DFT results

r2SCAN gives In2YAlN4 (space group Pm) a volume of 14.7 Å³ per atom. optB88-vdW predicts that Te3MoO12 (space group R-3) ((0001) in-plane biaxial strain of -0.5%) has a volume of 12.9 Å³ per atom. PBEsol gives LuNbO4 (space group P-4m2) a volume of 11.0 Å³ per atom. PBEsol predicts that In4P3As (space group Amm2) has a volume of 26.1 Å³ per atom. PBE predicts that Al4Ga3As7 (space group R3m) (R3m ordered phase, 14% dissimilar pairs) has a volume of 23.6 Å³ per atom. PET-MAD-S 1.6+D3(BJ) (machine-learned potential) gives Sn3S2Se4 (space group R3) (at 2 GPa) a volume of 23.7 Å³ per atom. rev-vdW-DF2 predicts that CdSnS2 (space group R3m) has a volume of 27.8 Å³ per atom. PBE gives Fe3AlO6 (space group R3) (-0.8% strain applied along the [0001] axis) a volume of 9.8 Å³ per atom. PET-MAD-S 1.6 (machine-learned potential) predicts that CSi7 (space group R3) ((0001) in-plane biaxial strain of +0.8%) has a volume of 16.0 Å³ per atom. PBE+U predicts that Sr2MnCu2O5 (space group Cmmm) has a volume of 14.2 Å³ per atom. PBEsol gives α-WC ((0001) in-plane biaxial strain of +1%) a volume of 10.5 Å³ per atom. Experiment gives unstrained WC (P-6m2) a volume of 10.32 Å³/atom (diffraction). PET-OMAD-S (machine-learned potential) predicts that YIn5N6 (space group P2/m) has a volume of 12.9 Å³ per atom. PBEsol predicts that Ta2Cr3NbC6 (space group Pmmm) (+0.75% uniaxial strain along [010]) has a volume of 10.1 Å³ per atom. PBEsol gives Na4Sb3Br3 (space group Cm) a volume of 30.0 Å³ per atom. MACE-MPA-0 (machine-learned potential) gives Na3WN3 (space group Cc) a volume of 15.9 Å³ per atom. When Na3WN3 (Cc) is measured, the volume is 15.37 Å³/atom (293 K, diffraction). PBE+D3(BJ) gives Bi3SbS6 (space group R3m) a volume of 25.0 Å³ per atom. rigid-ion Morse (force field) predicts that SnO2 (space group Fd-3m) has a volume of 29.0 Å³ per atom. In the lab, SnO2 (P42/mnm) shows a volume of 11.97 Å³/atom (diffraction). PBE predicts that Fe4SbP10 (space group R3m) has a volume of 16.8 Å³ per atom. PBEsol gives Ni3Co3Sn2 (space group Pmm2) a volume of 12.4 Å³ per atom. PET-OMat-S (machine-learned potential) gives GaAlNP (space group P3m1) a volume of 15.9 Å³ per atom. PET-MAD-S 1.6 (machine-learned potential) predicts that LiYAgP2 (space group Pmmm) (remark: doubtful: it relaxed to a cell whose proportions differ from the given one's by over 8%) has a volume of 17.6 Å³ per atom. PET-OMat-S (machine-learned potential) gives In7P6As (space group Imm2) a volume of 26.9 Å³ per atom. r2SCAN gives HfTiO4 (space group Pmn21) (pressure: 20 GPa) a volume of 10.5 Å³ per atom. Stillinger-Weber (force field) gives Cd2SSe (space group Cm) a volume of 26.2 Å³ per atom. GFN1-xTB (tight binding) predicts that W2MoReS8 (space group P3m1) (remark: doubtful: it relaxed to a cell whose proportions differ from the given one's by over 8%) has a volume of 17.3 Å³ per atom. rev-vdW-DF2 predicts that TiMoTe4 (space group P-6m2) has a volume of 26.3 Å³ per atom. PET-OMat-S (machine-learned potential) gives GaP ((001) in-plane biaxial strain of -3%) a volume of 20.1 Å³ per atom. In the lab, unstrained GaP (F-43m) shows a volume of 20.24 Å³/atom (diffraction). PBE gives RbBSe3 (space group P21/c) ((100) in-plane biaxial strain of -0.8%) a volume of 28.9 Å³ per atom. Experiment gives unstrained RbBSe3 (P21/c) a volume of 26.77 Å³/atom (diffraction). PBE gives Hf3CoAu5 (space group R-3) a volume of 18.2 Å³ per atom. r2SCAN predicts that cubic LaAlO3 (space group Pm-3m) (+2% biaxial strain in the (111) plane) has a volume of 11.2 Å³ per atom. Experiment gives unstrained LaAlO3 (Pm-3m) a volume of 11.11 Å³/atom (diffraction). PBE gives Y2HfTiO7 (space group Cm) ((010) in-plane biaxial strain of -3%) a volume of 15.5 Å³ per atom. SevenNet-0 (machine-learned potential) gives CrNbS2O10 (space group P4) (+3% uniaxial strain along [100]) (remark: doubtful: the cells may differ in a second way, such as a distortion that only some of them made, so their differences needn't come from the stated change) a volume of 12.3 Å³ per atom.